Calculated properties

compound & space group & case & method & remark & valence band maximum below the vacuum level [eV] & experimental value \\
\hline
zinc-blende titanium monocarbide(110) slab & F$\bar{4}$3m & 14.9 Å thick & PBEsol & - & 3.56 & - \\
ZrHf$_{2}$S$_{6}$ & C2/m & nanosheet, 1L nanosheet & vdW-DF-C09 & - & 6.28 & - \\
Cd$_{2}$AsCl(11$\bar{2}$0) slab & P3m1 & 9.0 Å thick & LDA & - & 5.41 & - \\
M'-YTaO4 & P2/c & (010) surface, 5.5 Å film & PBE & - & 7.64 & - \\
monoclinic gallia(100) slab & - & 17.9 Å thick & PBEsol & - & 7.07 & - \\
Al$_{2}$CS(11$\bar{2}$0) slab & R3m & 13.8 Å thick & PBE+D2 & - & 4.74 & - \\
MgZnBr4 & - & sheet & PBEsol & - & 7.12 & - \\
ferroelectric orthorhombic hafnium dioxide(100) slab & - & 10.5 Å thick & r2SCAN & - & 7.40 & - \\
rutile germanium oxide(100) slab & - & 6.7 Å thick & HSE06 & - & 9.69 & - \\
In5P4As & I-4m2 & (100) surface, 4.2 Å film & revPBE+D3(BJ) & - & 5.23 & - \\
ScGe2SbSe5 & P3m1 & sheet, 1 layer & rev-vdW-DF2 & doubtful & 6.34 & - \\
hexagonal-diamond germanium(0001) slab & P6$_{3}$/mmc & H-capped slab of thickness 9.9 Å & HSE03 & - & 4.52 & - \\
InScN$_{2}$(11$\bar{2}$0) slab & P3m1 & 7.1 Å thick & PBEsol & - & 4.66 & - \\
Pb$_{3}$C$_{2}$Ge(11$\bar{2}$0) slab & P3m1 & 8.0 Å thick & LDA & - & 4.49 & - \\
orthorhombic GeS & Pnma & sheet, 2 layers & LDA & - & 5.13 & GeS (orthorhombic layered, Pnma): ionisation energy 5.74 eV (XPS) \\
MoSTe & - & P incorporated on the S sublattice (P$_{\mathrm{S}}$) in a sheet, 14.3% P doping & PBEsol & doubtful & 4.39 & - \\
As$_{2}$Se$_{3}$ (arsenic(III) selenide) & C2/m & nanosheet, 1L nanosheet & LDA & - & 5.11 & - \\
zinc-blende AlAs & F-43m & (110) surface, 18.1 Å film & RPBE & - & 5.26 & AlAs (F-43m): ionisation energy 6 eV \\
GaP (gallium(III) phosphide) & R$\bar{3}$m & (11$\bar{2}$0) slab, 7.8 Å thick & PBE+D3(BJ) & - & 5.15 & GaP (F-43m): ionisation energy 6.01 eV \\
sinoite (disilicon dinitride oxide) & - & (110) slab, 18.9 Å thick & SCAN & - & 6.99 & - \\
MgO (magnesia) & Fm$\bar{3}$m & (001) slab, 12.6 Å thick & r2SCAN & - & 5.45 & MgO (Fm-3m): ionisation energy 6.7 eV (MIES) \\
MgPb$_{2}$SeTe$_{2}$(110) slab & I4mm & 12.6 Å thick & PBEsol & - & 4.55 & - \\
MoWTe$_{4}$ & Cm & nanosheet, 2 ML & revPBE & doubtful & 4.55 & - \\
VScAs$_{2}$Br$_{2}$ & Pm & nanosheet, 2 ML & LDA & doubtful & 5.73 & - \\